DFT-PBEsol gives CuMoO4-III (P-1) (remark: doubtful) a V/N of 10.9 Å3/atom. When CuMoO4 (P-1) is measured, the volume is 11.13 Å³/atom (diffraction).
DFT-PBEsol gives SrFe2O4 (Imma) a net spin moment of 0.01 μB per atom.
DFT-r2SCAN predicts that NiK₂H₄ (I4/mmm) (lattice fixed to that of Rb₂NiH₄) has a C33 of 25.34 GPa, a C44 of 4.80 GPa, a Poisson's ratio from the Hill-averaged bulk and shear moduli of 0.192, a polycrystalline longitudinal sound velocity of 3.285 km s⁻¹, a transverse wave speed cT in a polycrystalline solid of 2.027 km s⁻¹ and a ΘD (elastic) of 246.0 K.
PBEsol+DMFT predicts that 3R-MoSe₂ (-2% strain applied along the [0001] axis) has a largest local d moment surviving at long times in the paramagnet of 0.000 μ_B and a largest instantaneous d-shell magnetic moment of 1.748 μ_B.
DFT-r2SCAN gives YSc₂S (R3̄m) a B0 of 61 GPa.
PET-OMat-S (machine-learned potential) gives rock-salt ZnS (Fm3̄m) ((001) plane strained biaxially by -2.4%) a V/N of 16.2 Å3/atom. Experimentally, unstrained ZnS (16-layer polytype, P63mc) has a volume of 19.78 Å³/atom (diffraction).
DFT (LDA) gives 1T-TiSe2 (P-3m1) (-0.75% uniaxial strain along [1-100]) a reflectivity at 589 nm of 29.07 %, an index of refraction n for 589 nm light of 2.231, an optical extinction coefficient at a wavelength of 589 nm of 1.464, an index of refraction n for 193 nm light of 1.087 and an optical extinction coefficient at a wavelength of 193 nm of 1.462. As measured, unstrained TiSe2 (P-3m1) has a refractive index of 5.92.
HSE06+D3(BJ) gives C₂H₆Cl₅SeTa (Cmc2₁) a computed band gap of 3.24 eV.
DFT-HSE06 gives VNbCaO₆ (P1) a median photon energy of the optical transitions of 8.102 eV.
DFT-PBEsol gives Pd₅VTe (P4/mmm) (-1.5% strain applied along the [001] axis) a net spin moment of 0.00 μB per atom.
MACE-MPA-0 (machine-learned potential) gives Al₄Pt₂Ti (R3̄m) a formation enthalpy of -0.87 eV atom⁻¹.
HLE17 predicts that ZrIn₂I₆ (R3̄) has an average electron effective mass of 1.87 m_e.
DFT-HSE06 predicts that orthorhombic BeSiN2 (Pna21) (+1.5% biaxial strain in the (001) plane) has a V/N of 8.5 Å3/atom. Measurements on unstrained BeSiN2 (Pna21) find a volume of 8.36 Å³/atom (diffraction).
DFT-HSE06 predicts that TaCs₃Se₃Te (Cmc2₁) has a ρ of 4.463 g/cm³, a ⟨dNN⟩ of 2.875 angstrom, an a-axis length of 11.17 angstrom, a length of lattice vector b of 13.75 angstrom, a unit cell dimension c of 9.145 angstrom and an average first-shell bond length around the Cs site of 4.000 angstrom.
DFT-PBEsol gives ULi₄O₅ (I4/m) ((001) plane strained biaxially by +0.75%) a static k value of 16.6.
PET-OMat-S (machine-learned potential) predicts that ordered Hf₀.₅Zr₀.₅SiC₂ (P3m1) has a formation enthalpy of -0.09 eV atom⁻¹.
PBEsol+D3 gives Cu₅Ge (R32) (+1.5% strain applied along the [112̄0] axis) a mean density of states in a window of roughly ±0.2 eV centred on EF of 0.283 states/eV per atom.
DFT-HSE06 predicts that CdSbS₂Cl (C2/m) has a formation enthalpy of -0.66 eV atom⁻¹.
PET-OMat-S (machine-learned potential) gives FeRuP₂ (P2₁/m) a V/N of 12.5 Å3/atom.
HSE06+BSE gives ordered Al₀.₇₅Ga₀.₂₅O (C2) ((001) plane strained biaxially by +2%) a median photon energy of the optical transitions of 6.053 eV.
PET-OMAD-S (machine-learned potential) predicts that Al₄CuSb₄Te (Cm) (remark: without LO-TO splitting) has an ω_max(Γ) of 323 cm⁻¹.
MACE-MPA-0 (machine-learned potential) predicts that Al₂Ga₄AsSb₅ (C2) ((001) plane strained biaxially by +0.5%) has a strain energy Es of 0.385 meV per atom and an average in-plane stress (σxx + σyy)/2 (tensile > 0) of 0.428 GPa.
r2SCAN+D3(BJ) gives Mo₃S₄Se₂ (Cm) ((001) plane strained biaxially by -1.5%) (remark: doubtful) an average electron effective mass of 0.63 m_e.
DFT-HSE06 predicts that Y3GaO6 (Cmc21) (+1% biaxial strain in the (001) plane) has a distance from Y to its farthest first-shell neighbor of 2.592 angstrom and a strain along the (001) plane normal of -0.561 %.
DFT-r2SCAN predicts that Y2AuCu (Pmc21) (on the lattice of La2AuCu) has a ⟨dNN⟩ of 2.948 angstrom and an average of the 7 shortest interatomic distances from the Y site of 3.164 angstrom.
DFT-HSE06 gives AlIn₂Sb₃ (I4/mmm) a computed band gap of 0.00 eV.
mBEEF predicts that CdPbF₄ (P4/mmm) has a V/N of 15.5 Å3/atom.
DFT-PBEsol predicts that TaFe2 (Fd-3m) has a C44 of 129.7 GPa, a maximum atom-resolved spin moment of 1.321 μ_B, a Poisson's ratio from the Hill-averaged bulk and shear moduli of 0.261, a polycrystalline longitudinal sound velocity of 5.211 km s⁻¹, a transverse wave speed cT in a polycrystalline solid of 2.962 km s⁻¹ and a ΘD (elastic) of 421.7 K.
DFT-PBEsol predicts that TiW₂SiC₄ (P3m1) (remark: without LO-TO splitting) has an ω_max(Γ) of 745 cm⁻¹.
DFT-r2SCAN predicts that Cr₃Ta₄C₇ (R3) (up-up-down spin configuration) (remark: doubtful) has a relative energy (ferromagnetic start = 0) of 32.45 meV per Cr atom.
HSE06+D3(BJ) predicts that FeTeCl7 (P1) has a computed band gap of 3.19 eV.
DFT-r2SCAN predicts that CuAu-type InAgS₂ has a V/N of 24.5 Å3/atom. Measurements on InAgS2 (R-3m) find a volume of 19.76 Å³/atom (diffraction).